Calculated properties

Q: What does GGA-PBEsol give for monoclinic BaCu2Mg (space group C2/m, monoclinic)?
A: The volume is 23.8 Å³ per atom.

When MgS (Fm-3m) is measured, the volume is 17.61 Å³/atom (diffraction).
Q: What does GGA-PBEsol give for niningerite (MgS)?
A: The volume is 17.4 Å³ per atom.

Q: What does GGA-PBEsol give for HfAg2Zn (space group Fm-3m)?
A: The volume is 16.9 Å³ per atom.

Task: estimate the GGA-PBEsol result for tetragonal Mg2NaP2Rb (space group P4mm, tetragonal).
Answer: volume 24.5 Å³ per atom

Task: estimate the GGA-PBEsol result for LuNi4Au (space group F-43m).
Answer: volume 13.2 Å³ per atom

Task: estimate the r²SCAN result for anti-ThCr2Si2-type BiGd2O2 (-1% biaxial strain in the (001) plane).
Answer: volume 20.6 Å³ per atom

As measured, TeZn (P63mc) has a volume of 27.59 Å³/atom (diffraction).
Task: estimate the PET-OMAD-S (machine-learned potential) result for wurtzite TeZn (space group P6_3mc, hexagonal).
Answer: volume 28.0 Å³ per atom

Q: What does HSE give for orthorhombic SiSn (space group Pmma, orthorhombic) (at 4 GPa)?
A: The volume is 25.4 Å³ per atom.

Task: estimate the GGA-PBEsol result for tetragonal BeCdO2 (space group I-42d, tetragonal) (at 3 GPa).
Answer: volume 10.2 Å³ per atom

Q: What does optB88-vdW give for trigonal Al2GaZn2 (space group P-3m1, trigonal)?
A: The volume is 18.9 Å³ per atom.

Task: estimate the GGA-PBEsol result for orthorhombic PdZn2Zr (space group Imm2, orthorhombic).
Answer: volume 15.7 Å³ per atom

Q: What does LDA give for CuNiGe4 (space group R-3m)?
A: The volume is 15.5 Å³ per atom.

Q: What does HSE give for rhombohedral CuGa2La (space group R-3m, rhombohedral)?
A: The volume is 21.2 Å³ per atom.

Q: What does PET-OMat-S (machine-learned potential) give for orthorhombic BaMg2P2 (space group Fddd, orthorhombic)?
A: The volume is 25.7 Å³ per atom.

In experiments on AsLaTe (Pnma), the volume is 28.05 Å³/atom (153 K, diffraction).
Task: estimate the MACE-MPA-0 (machine-learned potential) result for tetragonal AsLaTe (space group P4/nmm, tetragonal).
Answer: volume 28.8 Å³ per atom

In experiments on LaN (Fm-3m), the volume is 18.30 Å³/atom (diffraction).
Q: What does GGA-PBEsol give for LaN (space group F-43m)?
A: The volume is 21.3 Å³ per atom.